rhombohedral Ba2N (space group #166)
functional: r²SCAN
density of states within about 0.2 eV of the Fermi level: 0.552 states/eV per atom
mean Fermi velocity: 3.031 10⁵ m/s

monoclinic MgCd2Hg3S6 (space group #8)
functional: GGA-PBEsol
hole mass (harmonic mean over directions): 0.149 m_e
shear modulus (Hill average): 16.57 GPa
Young's modulus (Hill average): 45.53 GPa
highest zone-centre vibration of the computed cell: 330.8 cm⁻¹
energy of mixing from CdHgS2 and MgHgS2 in the R3m structure: 0.469 meV/atom
Poisson's ratio (Hill average): 0.373

monoclinic In3Sb3SeTe2S6 (space group #8)
functional: PBE+D3(BJ)
remark: doubtful: the gap is so narrow that the bands may be inverted
mean electron mass: 0.25 electron masses

anatase-type ZrO2, (1 1 0) face, film 4.2 angstroms in thickness
functional: GGA-PBEsol
surface energy: 1.81 J/m²
measured: ZrO2 (monoclinic, P21/c): mean surface energy = 2.9 J/m² (surface enthalpy, hydrated surface, averaged over facets, calorimetry on nanoparticles)

Mg2Zn4SSe5 (space group P3m1)
functional: GGA-PBEsol
remark: doubtful: it includes the strain energy of another functional's geometry
energy of formation: -0.84 eV per atom

tetragonal TlGaSeTe (space group #127), (1 0 0) face, film 8.5 angstroms in thickness
functional: GGA-PBE
ionization potential: 5.47 eV

trigonal CoNi2Si6 (space group #164), (10-10) face, film 6.5 angstroms in thickness
functional: GGA-PBEsol
mean distance to the nearest neighbour: 2.278 Å
distance between the film's outermost nuclei: 5.346 Å
shortest distance between two atoms: 2.231 Å

NiAs-type CrSb (space group #194), (10-10) face, film 3.4 angstroms in thickness
functional: GGA-PBE
remark: doubtful: it includes the strain energy of another functional's geometry
surface energy: 0.92 J/m²

orthorhombic Zr3N2O3 (space group #36), carbon replacing nitrogen (4-fold site), 12.5% C-doped
functional: HSE06@PBE
remark: doubtful
calculated gap between filled and empty levels: 1.406 eV

zinc-blende SiSn, (1 1 0) face, 10.6 Å thick hydrogen-passivated film
functional: LAK
remark: doubtful: it includes the strain energy of another functional's geometry
surface energy relative to the bulk and H2 molecules: 0.221 J/m²

trigonal WMoS3Te (space group #156), selenium replacing sulfur (site 1 of 3), substitution level 1/12
functional: r2SCAN+D3(BJ)
substitution energy: 0.50 eV

orthorhombic NbMoN2 (space group #44), sulfur replacing nitrogen (next to 4 Mo and 2 Nb), 12.5% S-doped
functional: GGA-PBE
density of states within about 0.4 eV of the Fermi level: 0.425 states/eV per atom

orthorhombic TiPdSi2 (space group #26), (0 1 0) face, film 9.5 angstroms in thickness
functional: GGA-PBEsol
mean distance to the nearest neighbour: 2.418 Å
distance between the film's outermost nuclei: 8.833 Å
shortest distance between two atoms: 2.348 Å

orthorhombic Ta2O5 (space group #65), (0 1 0) face, film 13.1 angstroms in thickness
functional: HSE06@PBE
calculated smallest direct gap: 3.882 eV
measured: bulk Ta2O5 (Amm2): band gap = 4.0 eV (powder, diffuse reflectance)

Au3Mg2 (space group P-3m1), neutral Au-on-Mg antisite, 30-atom cell
functional: r²SCAN
density of states within about 0.4 eV of the Fermi level: 0.301 states/eV per atom

orthorhombic Cd4S3Te (space group #25)
functional: Stillinger-Weber (force field)
shear modulus (Hill average): 33.72 GPa
Young's modulus (Hill average): 84.25 GPa
highest zone-centre vibration of the computed cell: 370.3 cm⁻¹
Poisson's ratio (Hill average): 0.249
longitudinal speed of sound in a polycrystal: 4.407 km/s
transverse speed of sound in a polycrystal: 2.547 km/s

orthorhombic Sn3CGe2 (space group #22)
functional: PET-OMAD-S (machine-learned potential)
volume: 23.8 Å³ per atom

TaMoN (space group P4/nmm), C substituting for N, 1 in 8
functional: r²SCAN
lattice constant a: 3.089 Å
lattice constant c: 7.819 Å
mean distance from the doped site to its 6 nearest neighbours: 2.195 Å
change in volume per atom: 0.357 %

monoclinic Ge5SSe2Te2 (space group #8), (0 1 0) face, film 8.0 angstroms in thickness
functional: HSE
ionization potential: 4.98 eV

monoclinic SnPtS4 (space group #12), two-dimensional structure, layer count 2
functional: rev-vdW-DF2
cleavage energy: 0.31 J/m²

cubic CsKSnCl6 (space group #216)
functional: GGA-PBEsol
density: 3.188 g/cm³
mean distance to the nearest neighbour: 2.702 Å
lattice constant a: 10.16 Å
mean distance from Cs to its 12 nearest neighbours: 3.593 Å
mean distance from K to its 12 nearest neighbours: 3.593 Å

GeSiO4 (space group C2221), (110) surface, 5.1 Å film
functional: vdW-DF-cx
electron affinity: 4.23 eV

monoclinic Pt4Si3Ge (space group #6)
functional: PET-OMat-S (machine-learned potential)
highest zone-centre vibration of the computed cell: 392.5 cm⁻¹
energy of mixing from PtSi and PtGe in the Pnma structure: 5.383 meV/atom

cubic Mg3CdO4 (space group #215)
functional: GGA-PBEsol
bulk modulus: 117 GPa

rhombohedral WSTe (space group #160), two-dimensional structure, layer count 4
functional: r2SCAN+D3(BJ)-ATM
remark: doubtful
work function: 5.84 eV

monoclinic ScNbO4 (space group #7)
functional: GGA-PBE
hole mass (harmonic mean over directions): 2.301 m_e

Ta2Si (space group I4/mcm), neutral H interstitial, 24-atom cell
functional: LDA
largest shift of a host atom: 0.046 Å

trigonal Pb2SnSeTe2 (space group #164), (10-10) face, film 7.8 angstroms in thickness
functional: HSE
ionization potential: 5.08 eV

tetragonal FeNiB2 (space group #119), neutral boron monovacancy (site 2 of 2), 32-atom supercell, elemental reference states
functional: GGA-PBEsol
defect formation energy: 0.96 eV

WSe2, Nb substituting for W in a sheet, 6.25% Nb
functional: LDA
work function: 5.46 eV

orthorhombic Hg5STe4 (space group #44)
functional: GGA-PBEsol
lattice constant a: 4.531 Å
lattice constant b: 22.64 Å
lattice constant c: 6.353 Å
density: 7.874 g/cm³
mean distance to the nearest neighbour: 2.707 Å
mean distance from Hg to its 4 nearest neighbours: 2.771 Å

rhombohedral Cd5SeTe4 (space group #160), (0 1 0) face, film 9.3 angstroms in thickness
functional: GGA-PBE
surface energy: 0.19 J/m²